DFT results

Within HISS, Ba$_{2}$Ag$_{2}$PAs (space group #38) is found to have a volume of 27 A^3/atom.
Within MS1, hafnium orthosilicate (space group #141) is found to have a volume of 11 A^3/atom. As measured, it has a volume of 10.73 Å³/atom (diffraction).
InGa$_{3}$AsSb$_{3}$ (space group #8) was studied in OFR2, where its volume equals 23 A^3/atom.
ε-Ag3Sn (space group Pmmn) (-2% biaxial strain in the (001) plane) was studied in DFT-PBEsol, where its volume equals 18 A^3/atom. Experimentally, unstrained Ag3Sn (Pmmn) has a volume of 18.49 Å³/atom (diffraction).
Within DFT-r2SCAN, Hf$_{3}$Nb$_{5}$Ru$_{4}$ (space group #139) (-1% uniaxial strain along [001]) is found to have a volume of 17 A^3/atom.
Li$_{2}$BiAsO$_{6}$ (space group #5) was studied in SevenNet-0 (machine-learned potential), where its volume equals 12 A^3/atom.
Within optB88-vdW, In$_{2}$GaAlP$_{3}$Sb (space group #8) (+1% biaxial strain in the (001) plane) is found to have a volume of 26 A^3/atom.
Within DFT-PBEsol, MoPd$_{2}$ (space group #166) is found to have a volume of 15 A^3/atom.
Ti$_{4}$Pd$_{3}$PtGe$_{4}$ (space group #215) was studied in rev-vdW-DF2, where its volume equals 18 A^3/atom.
Within MACE-MPA-0 (machine-learned potential), CoIr$_{3}$ (space group #123) is found to have a volume of 14 A^3/atom.
Within r2SCAN+SOC, Pt$_{4}$Cu (space group #139) is found to have a volume of 15 A^3/atom.
In$_{2}$S$_{2}$Te (space group #109) was studied in DFT-HSE06, where its volume equals 33 A^3/atom.
Within HISS, Pt$_{3}$Ni$_{2}$Au (space group #123) (at 5 GPa) (remark: doubtful) is found to have a volume of 14 A^3/atom.
ScRuCo2C (space group P4/mmm) (+2% biaxial strain in the (001) plane) was studied in PET-OMat-S (machine-learned potential), where its volume equals 12 A^3/atom.
Within DFT-HSE06, tetragonal perovskite potassium niobium oxide (-4.5% uniaxial strain along [001]) is found to have a volume of 13 A^3/atom. Experimentally, unstrained KNbO3 (P4mm) has a volume of 12.98 Å³/atom (diffraction).
Within MACE-MPA-0 (machine-learned potential), 2H-YCuO2 (space group P63/mmc) is found to have a volume of 16 A^3/atom.
Within BEEF-vdW, Pd$_{5}$Ag$_{2}$Cu (space group #139) is found to have a volume of 16 A^3/atom.
Sr$_{2}$PdAgN (space group #123) was studied in DFT (LDA), where its volume equals 21 A^3/atom.
Within DFT-PBEsol, potassium hexafluorotantalate(V) (space group #148) is found to have a volume of 24 A^3/atom.
NbW$_{2}$C (space group #63) was studied in r2SCAN+SOC, where its volume equals 13 A^3/atom.
BeZnTe$_{2}$ (space group #122) was studied in PET-OMat-S+D3(BJ) (machine-learned potential), where its volume equals 25 A^3/atom.
SrPt$_{3}$Sn$_{2}$ (space group #191) was studied in PET-MAD-S 1.6 (machine-learned potential), where its volume equals 21 A^3/atom.
Within DFT (LDA), BeCN$_{2}$ (space group #119) is found to have a volume of 9 A^3/atom.
ordered Ge$_{0.5}$Si$_{0.5}$C (space group #160) (-0.5% uniaxial strain along [0001]) was studied in GFN1-xTB (tight binding), where its volume equals 12 A^3/atom.